According to PBEsol, Ge1 Si1 [P6₃/mmc] has a lowest optical phonon at the zone centre (negative if imaginary) of 59.14 cm⁻¹. Experimentally, SnO2 (P42/mnm) has a band gap of 3.5 eV (approximate). According to r²SCANh, SnO2 [P42/nmc] has a calculated smallest direct gap of 2.428 eV. As measured, unstrained Ba1 Cd2 P2 (P-3m1) has a = 4.402 Å (powder, Guinier X-ray diffraction). According to PBE, Ba1 Cd2 P2 [P3̄m1] (biaxially strained by -1.6% in the (0001) plane) has a lattice constant a of 4.380 Å, a lattice constant c of 7.680 Å, a density of 5.520 g/cm³, a mean distance to the nearest neighbour of 2.772 Å, a shortest distance from Ba to its first shell of neighbours of 3.246 Å and a longest distance from Ba to its first shell of neighbours of 3.246 Å. According to MACE-MPA-0 (machine-learned potential), Al1 As3 Ga2 [P3m1] has a volume of 23.5 Å³/atom. As measured, unstrained Ba2LaRuO6 (P-1) has an ordered moment of 1.96 μB (powder, for Ru, neutron diffraction). According to WC, Ba2LaRuO6 [P-1] (+2% uniaxial strain along [100]) has a largest spin moment on one atom of 1.861 μB. At the PBEsol level, Ga1 In5 N6 [P3m1] (biaxially strained by -1.5% in the (0001) plane) shows an energy relative to the unstrained cell of 5.740 meV/atom and a mean in-plane stress, positive in tension of -4.056 GPa. Experimentally, InAs (F-43m) has a volume of 27.79 Å³/atom (diffraction). At the revPBE level, wurtzite indium arsenide [P6₃mc] shows a volume of 30.1 Å³/atom. At the r2SCAN level, a sheet of Zr2Te3Se shows a density of states within about 0.2 eV of the Fermi level of 0.153 states/eV per atom.